Ta₄Ni₃P (I4/mcm, tetragonal)
functional: PBE
net moment: 0.0 μB per atom

Ti6OsAs2 (P-62m)
functional: r2SCAN
calculated band gap: 0.0 eV

NaMgN (P4̄2₁m, tetragonal)
functional: r2SCAN
net moment: 0.0 μB per atom

ordered Cs₀.₅Na₀.₅ClO₄ (R3m, rhombohedral)
functional: HSE06
net moment: 0.0 μB per atom

Rb3AgI4 (P-421c)
functional: HSE06
calculated least direct gap: 4.15 eV

Y₃Pt₅Al₄Si₂ (Immm, orthorhombic)
functional: r2SCAN
density: 9.62 g/cm³
energy above competing phases: 88 meV/atom
cohesive energy: 5.73 eV/atom
states at Fermi level: 0.24 per eV per atom

Na3ZrF6 (C2/m)
functional: r2SCAN
volume: 14 Å³ per atom

AgIn₂AsTe₂ (I4̄m2, tetragonal)
functional: r2SCAN+rVV10
volume: 32 Å³ per atom

SiP₂H₂ (Fdd2, orthorhombic)
functional: r2SCAN
density: 1.88 g/cm³
energy above competing phases: 31 meV/atom
cohesive energy: 3.29 eV/atom

NbTeSeBr₂ (C2/m, monoclinic), start: r²SCAN
functional: G0W0 from r2SCAN
least direct gap by G0W0 from r2SCAN: 1.62 eV
excess of the least direct gap over the band gap by G0W0 from r2SCAN: 0.26 eV

CrNbO₄ (Cmmm, orthorhombic), start: r²SCAN
functional: spin-polarised G0W0 from r2SCAN (with PBEsol+U's spin-orbit coupling added)
band gap by G0W0 from r2SCAN with spin-orbit coupling: 1.44 eV
splitting of the conduction edge between the spins by G0W0 from r2SCAN with spin-orbit coupling: 0.00 eV
margin from the conduction edge up to the lowest empty d level by G0W0 from r2SCAN with spin-orbit coupling: 0.00 eV

BiBO₃ (P2₁/c, monoclinic)
functional: r2SCAN+rVV10
volume: 13 Å³ per atom
experimental value: volume 13.07 Å³/atom (diffraction)

CsRbAgIBr2 (Pnma)
functional: HSEsol
volume: 38 Å³ per atom

MnO(OH)·2H₂O (P2₁, monoclinic)
functional: r2SCAN+rVV10
calculated band gap: 1.4 eV

ScMnBe₄ (F4̄3m, cubic), nonmagnetic calculation
functional: r2SCAN
calculated band gap: 0.0 eV

KAgTe (P4/nmm, tetragonal)
functional: HSE06
calculated band gap: 1.6 eV

La₃GdO₆ (P3̄m1, trigonal)
functional: r2SCAN
calculated least direct gap: 4.13 eV

PBr₄Cl₅ (P1, triclinic)
functional: r2SCAN+rVV10
energy of formation: -0.5 eV per atom

RbNi(SeH)Se (P2₁/m, monoclinic)
functional: r2SCAN
energy of formation: -0.6 eV per atom

Rb3Au3Sb2 (R-3m)
functional: r2SCAN
calculated band gap: 1.4 eV

Cs₂ThI₃Cl₃ (Pmn2₁, orthorhombic)
functional: r2SCAN
density: 4.07 g/cm³
energy above competing phases: 3 meV/atom
cohesive energy: 3.74 eV/atom

PrCo₂Ge₂ (I4/mmm, tetragonal)
functional: PBE
remark: 4f moments left out
largest atomic moment: 0.33 μB
magnetisation: 0.00 T
size of the spin polarisation at Fermi level: 0.0 %
lead of parallel spins over the best other order: -2 meV per magnetic atom

Mn6Ru2Zn (I4/mmm)
functional: r2SCAN
largest atomic moment: 3.68 μB
magnetisation: 0.00 T
size of the spin polarisation at Fermi level: 0.0 %
lead of parallel spins over the best other order: -294 meV per magnetic atom

RbCd3RhO5 (P2/m)
functional: HSE06
calculated band gap: 1.2 eV

CuGaO(PO4) (C2/c)
functional: r2SCANh
energy of formation: -1.9 eV per atom

LiMnFeO₄ (Pmn2₁, orthorhombic)
functional: r2SCAN+U
energy of formation: -1.9 eV per atom

KGe₃AsSe₅ (P1, triclinic)
functional: r2SCAN
energy of formation: -0.5 eV per atom

hexagonal Tb₂O₃
functional: r2SCAN
remark: 4f levels left out
calculated band gap: 4.7 eV
experimental value: Tb2O3 (Ia-3): band gap 3.8 eV

Ba3Zr3O6(BO3)2 (P-62m)
functional: r2SCAN
bulk modulus: 137 GPa

Rb₂Pt₃Se₄ (C2/m, monoclinic)
functional: HSEsol
calculated least direct gap: 0.61 eV
density: 6.74 g/cm³
energy above competing phases: 149 meV/atom

Cs₂GeBr₂Cl₂ (I4/mmm, tetragonal)
functional: HSE06
calculated least direct gap: 1.76 eV

HfNbBe₂B₂ (P6₃/mmc, hexagonal)
functional: r2SCAN
shear modulus: 200 GPa
Young's modulus: 455 GPa